Sn2HfSiO6 (space group R3) | DD-r2SCANH | computed widest gap near the Fermi level 3.690 eV | computed gap between filled and empty levels 3.690 eV
rutile GeO2 (space group P42/mnm), B substituting for Ge, 12.5% B | r2SCAN+D3(BJ) | computed widest gap near the Fermi level 2.607 eV | computed gap between filled and empty levels 0.000 eV [experiment: undoped GeO2 (rutile, P42/mnm): band gap 4.68 eV (10 K, optical absorption)]